First-principles data

Task: estimate the PBEsol result for B2 CoFe.
Answer: bulk modulus K 220 GPa
Experimentally, it has a bulk modulus of 188 GPa (300 K).

Q: What does PET-OMat-S (machine-learned potential) give for cubic KOs$_2$S$_6$ (space group No. 227)?
A: The bulk modulus K is 53 GPa.